Q: What does DFT (PBE) give for In$_3$AlN$_4$ (P3m1)?
A: The calculated smallest direct gap is 0.274 eV.

Q: What does HSE06@PBE give for Na4BrCl3 (Pm-3m) (+1.5% biaxial strain in the (001) plane)?
A: The calculated smallest direct gap is 6.034 eV.

Q: What does r2SCANh give for tetragonal IMgScTe₂ (I-4m2)?
A: The calculated smallest direct gap is 1.775 eV.

Task: estimate the DFT (PBE) result for Ga$_5$AlN$_6$ (P3m1) (+1% uniaxial strain along [11-20]).
Answer: calculated smallest direct gap 2.228 eV

Measurements on SiO2 (P42/mnm) find an optical gap of 8.75 eV (single crystal, 290 K, optical absorption threshold).
Q: What does HSE06@PBE give for high quartz (silicon(IV) oxide)?
A: The calculated smallest direct gap is 7.565 eV.

Task: estimate the B3LYP result for CdHgBr$_2$I$_2$ (P$\bar{4}$m2) (+1% uniaxial strain along [110], other dimensions held).
Answer: calculated smallest direct gap 2.449 eV

In experiments on unstrained PbSnO3 (Fd-3m), the band gap is 2.8 eV (powder, UV-vis diffuse reflectance).
Q: What does rSCAN give for cubic perovskite lead metastannate (-1% uniaxial strain along [001])?
A: The calculated smallest direct gap is 3.378 eV.

Task: estimate the MS2 result for GeSi$_2$O$_6$ (C222).
Answer: calculated smallest direct gap 4.849 eV

Task: estimate the HSE06 hybrid DFT result for ScGaN$_2$ (R$\bar{3}$m) (-0.5% biaxial strain in the (0001) plane).
Answer: calculated smallest direct gap 4.242 eV

As measured, SrO (NaCl type, Fm-3m) at ambient pressure has a smallest direct gap of 5.79 eV (single crystal, 2 K, direct gap at X point).
Q: What does GW (G₀W₀@LDA) give for rock salt strontium monoxide (Fm$\bar{3}$m) (at 10 GPa)?
A: The calculated smallest direct gap is 5.384 eV.

Task: estimate the HSE06@PBE result for sinoite (disilicon dinitride oxide) (+3% biaxial strain in the (001) plane, other dimensions held).
Answer: calculated smallest direct gap 6.004 eV

Task: estimate the DFT-LDA result for SnGeSiO$_6$ (P2).
Answer: calculated smallest direct gap 2.615 eV

Task: estimate the r2SCAN+rVV10 result for In$_2$Ga$_2$SeTe$_3$ (Fmm2) (+2.4% biaxial strain in the (001) plane) (remark: doubtful: the gap is so narrow that the bands may be crossed or inverted).
Answer: calculated smallest direct gap 0.135 eV

Task: estimate the HSE03 result for SrPbTi2O6 (P4/mmm) (+1% biaxial strain in the (001) plane).
Answer: calculated smallest direct gap 3.181 eV

Q: What does DFT (PBE) give for Hf$_3$ZrSe$_8$ (Amm2)?
A: The calculated smallest direct gap is 0.256 eV.

Task: estimate the DFT-LDA result for NaLiAs2Se4 (Cm) (-1% uniaxial strain along [010]).
Answer: calculated smallest direct gap 0.607 eV

Task: estimate the GW (G₀W₀@PBE) result for GaAlN$_2$ (R3m).
Answer: calculated smallest direct gap 4.077 eV

Measurements on Al0.5In0.5P (alloy, F-43m) find a smallest direct gap of 2.69 eV (film, 5 K).
Q: What does GW (G₀W₀@PBE) give for InAlP$_2$ (P3m1) (-2% biaxial strain in the (11-20) plane)?
A: The calculated smallest direct gap is 2.248 eV.

Task: estimate the DFT (PBE) result for LiAgClBr (P4/mmm) (-2.4% biaxial strain in the (100) plane).
Answer: calculated smallest direct gap 3.083 eV

Q: What does HSE06@PBE give for Mg5ZnS6 (R3)?
A: The calculated smallest direct gap is 4.125 eV.

Task: estimate the HSE06@PBE result for HfZrSe$_4$ (P$\bar{4}$m2).
Answer: calculated smallest direct gap 1.173 eV

As measured, CdSnO3 (R-3) has a band gap of 3.07 eV (ilmenite).
Task: estimate the HSE06@PBE result for ilmenite cadmium metastannate (R$\bar{3}$).
Answer: calculated smallest direct gap 2.788 eV

Q: What does HSE06 hybrid DFT give for Cu$_3$NbTe$_2$S$_2$ (Cmm2)?
A: The calculated smallest direct gap is 2.237 eV.

Q: What does GW (G₀W₀@PBE) give for SrAl$_2$HfO$_6$ (P4/mmm) (at 15 GPa)?
A: The calculated smallest direct gap is 4.538 eV.